First-principles data

ordered AlAs<sub>0.875</sub>Sb<sub>0.125</sub> (Pm, monoclinic), [010] axis strained uniaxially by -1.2% | r2SCAN | volume: 23.5 Å³ per atom
Ba<sub>2</sub>InSe<sub>5</sub>Y (Cmc2<sub>1</sub>, orthorhombic), biaxially strained by -1% in the (001) plane | r2SCAN | calculated smallest direct gap: 1.669 eV; vs observed: unstrained Ba2InSe5Y (Cmc21): band gap 2.31 eV (powder, diffuse reflectance)
orthorhombic SnTi<sub>3</sub>, +2% [010] uniaxial strain, lateral dimensions fixed | LAK | density of states within about 0.2 eV of the Fermi level: 0.821 states/eV per atom
Mn3Co6Ga2Ge (P-3m1) | PBE | largest spin moment on one atom: 2.845 μB
ordered InP<sub>0.75</sub>Sb<sub>0.25</sub> (Amm2, orthorhombic) | SevenNet-l3i5 (machine-learned potential) | volume: 28.9 Å³ per atom
AlB<sub>2</sub>In<sub>3</sub>N<sub>6</sub> (Cm, monoclinic), fixed Ga<sub>3</sub>AlB<sub>2</sub>N<sub>6</sub> cell | HSE06 | calculated smallest direct gap: 2.197 eV
HfO<sub>6</sub>Sr<sub>2</sub>Ti (I4/m, tetragonal), biaxially strained by +1.6% in the (110) plane | PBEsol | mean in-plane stress, positive in tension: 5.845 GPa
Zn4InGaO7 (P63/mmc) | SevenNet-0 (machine-learned potential) | volume: 12.3 Å³ per atom